DFT results

Na₂SiMoO₆ in R3̄, rhombohedral / PBEsol / energy of formation -2.23 eV/atom
SnGe3Se4 in C2/m / PBE (remark: doubtful: it includes the strain energy of another functional's geometry) / energy of formation -0.26 eV/atom
CdMnSe₂ in Cm, monoclinic / r2SCAN (remark: doubtful: it includes the strain energy of another functional's geometry) / energy of formation -0.84 eV/atom
In₂AlP₃ in I4̄m2, tetragonal / LDA (remark: doubtful: it includes the strain energy of another functional's geometry) / energy of formation -0.34 eV/atom
LuS in F-43m / r2SCAN / energy of formation -1.75 eV/atom; vs experimental value: LuS (Fm-3m): formation enthalpy -416.6 kJ/mol (powder, 298 K, Knudsen effusion mass spectrometry with Gibbs-Duhem integration)
Cs₂AuInBr₆ in Pmn2₁, orthorhombic / LDA (remark: doubtful: it includes the strain energy of another functional's geometry) / energy of formation -1.24 eV/atom
Tm₂Ni₃Si₄ in Cmce, orthorhombic / PBE / energy of formation -0.73 eV/atom
MgSnO₂ in P4/nmm, tetragonal / rev-vdW-DF2 / energy of formation -1.96 eV/atom
ZrSnSe₄ in P3̄m1, trigonal / r2SCAN+D3(BJ) / energy of formation -1.01 eV/atom
Cs₂Te in Fdd2, orthorhombic / PBE (remark: doubtful: it includes the strain energy of another functional's geometry) / energy of formation -0.96 eV/atom; vs experimental value: Cs2Te (Pnma): formation enthalpy -361.42 kJ/mol (solution calorimetry)
TaMoN₂ in Pmm2, orthorhombic / r2SCAN (remark: doubtful: it includes the strain energy of another functional's geometry) / energy of formation -0.90 eV/atom
WRe₃Se₃Te₅ in P3m1, trigonal / vdW-DF-C09 (remark: doubtful: it includes the strain energy of another functional's geometry) / energy of formation 0.15 eV/atom
SrCdRuO₄ in I4mm, tetragonal / r2SCAN (remark: doubtful: it includes the strain energy of another functional's geometry) / energy of formation -1.65 eV/atom
W2Se3Te in P21/m / PBE+D3(BJ) / energy of formation -0.42 eV/atom
InAl₅N₅Sb in P3m1, trigonal / r2SCAN / energy of formation -0.99 eV/atom
ordered Ta₀.₅Nb₀.₅P in Pmm2, orthorhombic / LAK (remark: doubtful: it includes the strain energy of another functional's geometry) / energy of formation -0.99 eV/atom
Pd₆SnGeSi in P6̄, hexagonal / PBE / energy of formation -0.58 eV/atom
SnPN₃ in Amm2, orthorhombic / PBE (remark: doubtful: it includes the strain energy of another functional's geometry) / energy of formation 0.09 eV/atom
NaBSe₂ in P3m1, trigonal / PET-OMAD-S (machine-learned potential) / energy of formation -0.13 eV/atom
MgCo₆Ga₆ in P6/mmm, hexagonal / r2SCAN (remark: doubtful) / energy of formation -0.17 eV/atom
SnPdSe₄ in P2/m, monoclinic / vdW-DF (remark: doubtful: it relaxed to a cell whose proportions differ from the given one's by over 8%) / energy of formation -0.28 eV/atom
SnGeGaSb3Te8 in Pm / PBE / energy of formation -0.06 eV/atom
Au₄In₇Sb in R3m, rhombohedral / PBE / energy of formation -0.21 eV/atom
NaZnP in P63mc / BLYP / energy of formation -0.52 eV/atom